First-principles data

LiAlO$_{2}$ (No. 62); r²SCAN+rVV10; bulk elastic modulus 186 GPa
Mg$_{4}$Pt$_{3}$H$_{4}$ (No. 139); r²SCAN; bulk elastic modulus 97 GPa
K$_{2}$Ni$_{2}$O$_{3}$ (No. 199); r²SCAN+U; bulk elastic modulus 37 GPa
TbFeO$_{3}$ (No. 161); r²SCAN+U; bulk elastic modulus 152 GPa; vs lab value: TbFeO3 (orthorhombic perovskite, Pnma): bulk modulus = 181 GPa (powder, synchrotron XRD in diamond anvil cell)